We ran TPSS on CaMn2P2 in P-3m1 (+1.5% [0001] uniaxial strain) and found that its net magnetization is 0.85 μ_B/atom.
We ran DFT (r2SCAN) on HfV2S4Se2 in P-3m1 (lattice parameters set to HfZr2S4Se2 values) and found that its net magnetization is 0.24 μ_B/atom.
When VPtSi in Pnma is calculated with DFT (PBEsol) (remark: not the ground state), the net magnetization is 0.29 μ_B/atom.
When Heusler Co2MnGa ([111] axis strained by +4.5%, remaining dimensions unchanged) is calculated with hybrid DFT (HSE06), the net magnetization is 1.90 μ_B/atom. Experimentally, unstrained Co2MnGa (L21 full Heusler (Cu2MnAl type), Fm-3m) has a saturation moment per atom of 1.012 μB (magnetometry).
When L12 MnNi3 in Pm-3m (-1% uniaxial strain along [110]) is calculated with LDA (VWN), the net magnetization is 1.09 μ_B/atom. As measured, unstrained MnNi3 (Cu3Au(L1_2) type, ordered, Pm-3m) has a saturation moment per atom of 1.1 μB (extrapolated to 0 K, highest reported value).
We ran DFT (PBEsol) on BaCoNiAs2 in I-4m2 and found that its net magnetization is 0.17 μ_B/atom.
When ReNb2S2Se4 in P3m1 is calculated with r²SCAN+rVV10, the net magnetization is 0.11 μ_B/atom.
When MnAg2AuS4 in I-42m (+1% (001) biaxial strain) is calculated with SCAN+rVV10, the net magnetization is 0.26 μ_B/atom.
We ran hybrid DFT (HSE06) on CaMo2O4 in I41/amd (+3.6% [100] uniaxial strain) and found that its net magnetization is 0.00 μ_B/atom.
When CoPdAgIn in Pmmm (+4.5% shear strain between [001] and [010]) is calculated with vdW-DF-C09 (remark: doubtful: it relaxed to a cell whose proportions differ from the given one's by over 8%), the net magnetization is 0.25 μ_B/atom.
When InCrO2 in R-3m is calculated with HLE17, the net magnetization is 0.76 μ_B/atom.
When CrIr3 in Pm-3m (+1% uniaxial strain along [111]) is calculated with DFT (r2SCAN), the net magnetization is 0.34 μ_B/atom.
When Ta2Mn2Ir3Rh in Fmmm is calculated with DFT (PBEsol), the net magnetization is 0.48 μ_B/atom.
When Mo2Ru3Ni in P-6m2 is calculated with HSEsol, the net magnetization is 0.14 μ_B/atom.
We ran mTASK on Co4Ni3Pt3Cu2 in I4/mmm and found that its net magnetization is 0.97 μ_B/atom.
When Ba2Co2Zn in R-3m is calculated with DFT (PBEsol), the net magnetization is 0.28 μ_B/atom.
When Ru5Al2 in R-3m (lattice parameters set to Fe5Al2 values) is calculated with DFT (PBEsol), the net magnetization is 0.17 μ_B/atom.
We ran r²SCAN+rVV10 on VTiMo2Te8 in Pmm2 and found that its net magnetization is 0.06 μ_B/atom.
We ran optPBE-vdW on MgNi2O3 in C2/m and found that its net magnetization is 0.00 μ_B/atom.
We ran hybrid DFT (HSE06) on Ni2PtAu9 in C2/m and found that its net magnetization is 0.18 μ_B/atom.
We ran LDA (VWN) on MnGaSn in I4mm (+1.5% (001) biaxial strain) and found that its net magnetization is 0.00 μ_B/atom.
When CoRh2Ni in I-4m2 is calculated with DFT (PBEsol), the net magnetization is 0.54 μ_B/atom.
When Mn3ZnS2Te2 in R3m (lattice parameters set to Cd3ZnS2Te2 values) is calculated with hybrid DFT (HSE06), the net magnetization is 1.88 μ_B/atom.
We ran PBEsol+SOC on MnNiIrSn in Pmmm and found that its net magnetization is 1.01 μ_B/atom.
We ran rMS-RPBEl on MnIr3 in Pm-3m and found that its net magnetization is 0.55 μ_B/atom.
We ran PBEsol+SOC on PdMnO2 in R-3m (lattice parameters set to PdCoO2 values) and found that its net magnetization is 0.53 μ_B/atom.
When Ba2ErPO6 in Fm-3m is calculated with BLYP+U, the net magnetization is 0.30 μ_B/atom.
We ran DFT (r2SCAN) on MnCo2S4 in P-1 (remark: not the ground state; doubtful: it relaxed to a cell whose proportions differ from the given one's by over 8%) and found that its net magnetization is 0.00 μ_B/atom.
We ran DFT-LDA on VMnGa2 in F-43m (lattice parameters set to VMnAl2 values) and found that its net magnetization is 0.00 μ_B/atom.
When spinel MgV2O4 ([001] axis strained by +1.6%, remaining dimensions unchanged) is calculated with r²SCAN+rVV10 (remark: not the ground state), the net magnetization is 0.57 μ_B/atom.
When MnGa4 in Im-3m (+1% (001) biaxial strain) is calculated with HISS, the net magnetization is 0.00 μ_B/atom.
We ran hybrid DFT (HSE06) on wolframite-type NiMoO4 in P2/c (remark: not the ground state) and found that its net magnetization is 0.33 μ_B/atom.